Calculated properties

Sr4Ir4Ga2PbGe in I4mm / PBEsol / formation energy per atom -0.44 eV per atom
HgAsP in No. 160 / LDA / formation energy per atom 0.11 eV per atom
C$_{6}$Cl$_{2}$N$_{2}$S$_{4}$ in No. 14, +2.4% biaxial strain in (001), no Poisson relaxation / HSE06+D3 (remark: doubtful) / hole eff. mass (directional harmonic avg.) 4.594 mₑ
Sn$_{2}$Ge$_{5}$Te$_{7}$ in No. 166 / HSE06 / calculated bandgap 0.33 eV
SrCa2Te3 in C2/m, C2/m order / MACE-MPA-0 (machine-learned potential) / Voigt–Reuss–Hill shear modulus 22.53 GPa / modulus of elasticity (Hill average) 55.23 GPa / highest phonon frequency at q = 0 for the cell used in the calculation 187.8 cm^-1 / ΔE vs. Immm order -2.682 meV per atom / polycrystalline Poisson's ratio ν (Hill average) 0.226 / isotropic aggregate V$_{P}$ 3.795 km s⁻¹
ZrSe$_{2}$ (zirconium diselenide) in No. 166 / r2SCAN+D3(BJ) / volume per atom 25.9 Å^3/atom
Pb$_{6}$SnO$_{8}$ in No. 225 / HSE06 / average electron effective mass 0.09 mₑ
Cd$_{3}$Be$_{5}$S$_{4}$Se$_{4}$ in No. 156, pressurized to 12 GPa / HSE06 / calculated E$_{g}$ (direct) 1.393 eV / hole eff. mass (directional harmonic avg.) 0.412 mₑ
CsY$_{5}$S$_{8}$ in No. 12, (001) biaxial strain, ε = -1.2% / PBEsol / calculated E$_{g}$ (direct) 2.069 eV
TiNBr (titanium nitride bromide) in No. 166, +1.5% biaxial strain in (0001), no Poisson relaxation / HSE06+D3(BJ) / calculated bandgap 1.53 eV
ordered Cd$_{0.5}$Zn$_{0.5}$S$_{0.75}$Se$_{0.25}$ in No. 156 / PBEsol / calculated density 4.840 g cm⁻³ / mean NN distance 2.388 Å / lattice constant a 3.994 Å / lattice parameter c 13.18 Å / mean Cd-site bond distance (CN = 4) 2.514 Å
CrB-type manganese monoboride, (010) biaxial strain, ε = +0.8% / LDA (remark: doubtful: the pseudopotential, basis or grid may have caused an error) / magnetization M 0.90 Bohr magnetons per atom; vs experiment: unstrained MnB (Cmcm): saturation moment per atom = 0.77 μB (10 K, vibrating-sample magnetometry)
Ta$_{2}$Nb$_{3}$Au in No. 65 / PBEsol / density of states within about 0.2 eV of the Fermi energy 0.948 states/eV per atom / Voigt–Reuss–Hill shear modulus 67.10 GPa / modulus of elasticity (Hill average) 181.1 GPa / polycrystalline Poisson's ratio ν (Hill average) 0.349 / isotropic aggregate V$_{P}$ 4.661 km s⁻¹ / S-wave velocity of the polycrystalline material 2.243 km s⁻¹
KAg$_{3}$CdC$_{6}$N$_{6}$ in No. 149 / HLE16 / calculated bandgap 4.50 eV
CsPbCO$_{3}$F in No. 187 / PBEsol / volume per atom 17.7 Å^3/atom; vs experiment: volume = 18.35 Å³/atom (293 K, diffraction)
ErCr$_{2}$Ga$_{2}$ in No. 139 / MACE-MPA-0 (machine-learned potential) (remark: without LO-TO splitting) / ω$_{max}$(Γ) 230 cm^-1